First-principles data

MnCoO$_{3}$ (space group R3, no. 146) by MACE-MPA-0 (machine-learned potential) => volume 10.4 Å³/atom
Mn3PtAs (space group P-4m2) by HSE06 => volume 21.0 Å³/atom
Pt$_{3}$PdTi$_{2}$Zr$_{2}$Si$_{4}$ (space group Fmm2, no. 42) by HSE06 => volume 17.7 Å³/atom
ZnMgO$_{2}$ (space group P4/mmm, no. 123), at 15 GPa by PET-OMat-S (machine-learned potential) => volume 9.2 Å³/atom
SrAl3Si (space group I4mm) by PBEsol => volume 20.8 Å³/atom
Al$_{3}$RhIr$_{2}$ (space group Cmmm, no. 65), (001) plane strained biaxially by -1% by r²SCAN => volume 13.2 Å³/atom
Al$_{3}$GaHf$_{2}$ (space group R$\bar{3}$m, no. 166) by r2SCAN+SOC => volume 16.9 Å³/atom
CdRb$_{2}$FCl$_{3}$ (space group Immm, no. 71) by r2SCAN+D3(BJ) => volume 27.1 Å³/atom
PtBa$_{4}$ (space group Pm$\bar{3}$m, no. 221) by vdW-DF-C09 => volume 45.6 Å³/atom
V$_{2}$TiTa$_{3}$C$_{6}$ (space group P3m1, no. 156) by PBEsol => volume 10.1 Å³/atom
In$_{2}$MgBa (space group Fm$\bar{3}$m, no. 225) by optPBE-vdW => volume 31.1 Å³/atom
Ir7Sn (space group Fm-3m) by LDA => volume 14.5 Å³/atom
Al$_{2}$InScN$_{4}$ (space group P$\bar{4}$m2, no. 115), at 15 GPa by r2SCAN+rVV10 => volume 11.6 Å³/atom
Cu$_{2}$MgGeTe$_{4}$ (space group I$\bar{4}$2m, no. 121) by LDA => volume 27.2 Å³/atom
ZnMg$_{3}$Si$_{2}$O$_{8}$ (space group P$\bar{3}$m1, no. 164) by rev-vdW-DF2 => volume 10.6 Å³/atom
AlBNP (space group Pmm2, no. 25), [001] axis strained uniaxially by +2.4% by LDA => volume 10.9 Å³/atom
Au$_{2}$Ti (space group I4/mmm, no. 139) by LDA => volume 16.1 Å³/atom [experiment: volume 16.74 Å³/atom (diffraction)]
Pt$_{3}$Ba$_{2}$ (space group R$\bar{3}$m, no. 166) by r²SCAN => volume 28.4 Å³/atom
ZnCdSb4 (space group Pc) by HSE06 => volume 33.7 Å³/atom
Mg2Zn4Se5Te (space group P3) by r2SCANh+SOC => volume 24.8 Å³/atom
zinc telluride (space group F$\bar{4}$3m, no. 216), [111] axis strained uniaxially by +1.6% by PET-MAD-S 1.6 (machine-learned potential) => volume 28.8 Å³/atom [experiment: unstrained ZnTe (F-43m): volume 28.08 Å³/atom (diffraction)]
Zn$_{2}$Mg$_{3}$Se$_{2}$Te$_{3}$ (space group R3m, no. 160), (10$\bar{1}$0) plane strained biaxially by +1% by BLYP => volume 32.1 Å³/atom
Y2LaInO (space group P4/mmm) by PBEsol => volume 22.5 Å³/atom
CuAuYSi$_{2}$ (space group I$\bar{4}$m2, no. 119) by LDA => volume 16.3 Å³/atom
SnAu$_{4}$Pd (space group C2/m, no. 12), (010) plane strained biaxially by +0.75% by r²SCAN => volume 17.9 Å³/atom
Al$_{2}$CS (space group P$\bar{4}$m2, no. 115), at 1.5 GPa by r²SCAN => volume 15.0 Å³/atom
zincblende magnesium selenide (space group F$\bar{4}$3m, no. 216) by WC => volume 26.2 Å³/atom
W$_{3}$Nb$_{2}$Ta (space group P4/mmm, no. 123) by SCAN => volume 16.6 Å³/atom
GaAl$_{5}$P$_{3}$Bi$_{3}$ (space group Pmm2, no. 25) by PBEsol => volume 25.4 Å³/atom
CeSH (space group P63/mmc) by MACE-MPA-0 (machine-learned potential) => volume 16.4 Å³/atom
Mg2Zn3Se5 (space group R3m) by PBEsol => volume 23.8 Å³/atom
L10 IrTa by r²SCAN => volume 15.8 Å³/atom [experiment: IrTa (Pmma): volume 15.47 Å³/atom (diffraction)]